InAlS3 (R3c), +1.5% shear strain between [11-20] and [0001]
functional: HSE06@PBE
computed band-gap energy: 2.3 eV

TaNbMo2Al12 (Pmmm), -3.6% uniaxial strain along [100], other dimensions held
functional: DFT (r2SCAN)
computed band-gap energy: 0.0 eV

ferroselite (FeSe2)
functional: DFT (r2SCAN)
computed band-gap energy: 0.8 eV
lab value: band gap 0.9 eV

alpha-TiNBr (Pmmn), -1.5% biaxial strain in the (001) plane
functional: LDA+U
computed band-gap energy: 1.0 eV

chalcopyrite CuGaSe2 (I-42d), +3% biaxial strain in the (001) plane
functional: r2SCAN+D3(BJ)
computed band-gap energy: 0.5 eV
lab value: unstrained CuGaSe2 (chalcopyrite, I-42d): band gap 1.68 eV

Al4Te2SeS (P3m1, No. 156), (0001)-plane biaxial strain: +3%
functional: GW (G₀W₀@PBEsol)
computed band-gap energy: 1.3 eV

GaAlO3 (Cm, No. 8), (001)-plane biaxial strain: +0.8%
functional: HSE06@PBE
computed band-gap energy: 4.7 eV
lab value: GaAlO3 (alloy, R-3c): band gap 6.45 eV (film, XPS energy-loss onset)

CdHgBr4 (P-4m2), -0.75% biaxial strain in the (001) plane
functional: HSE06@PBE
computed band-gap energy: 2.8 eV